Task: estimate the DFT-PBEsol result for Ge4As7N (space group R3).
Answer: volume 19.0 Å³ per atom

Q: What does PET-OMAD-S (machine-learned potential) give for MgSO4 (space group Pmn21) (remark: without LO-TO splitting)?
A: The highest zone-center phonon frequency is 1206 cm⁻¹.
As measured, MgSO4 (Pnma) has a highest zone-centre phonon of 1256 cm⁻¹ (powder, Raman spectroscopy).

Q: What does PET-OMat-S (machine-learned potential) give for NbNiCo4 (space group F-43m) (remark: without LO-TO splitting)?
A: The highest zone-center phonon frequency is 378 cm⁻¹.

Q: What does evGW0@PBEsol give for NaAg3TiS4 (space group P-43m)?
A: The computed smallest direct gap is 2.840 eV.

Task: estimate the GW (G0W0@PBE) result for Tl2ZrBr5I (space group I4mm) (constrained to the Cs2ZrBr5I lattice).
Answer: computed smallest direct gap 3.962 eV

Task: estimate the GFN1-xTB (tight binding) result for Ti4ZrN4 (space group I4/m) ((001)-plane biaxial strain: -1.5%).
Answer: volume 10.3 Å³ per atom

Q: What does r²SCAN+rVV10 give for AcCuF6 (space group C2/m) (10 GPa)?
A: The largest spin moment on one atom is 1.243 μB.

Q: What does DFT-HSE06 give for InAlP2 (space group I-42d) ((001) plane strained biaxially by +3%, remaining dimensions unchanged) (remark: without LO-TO splitting)?
A: The highest zone-center phonon frequency is 404 cm⁻¹.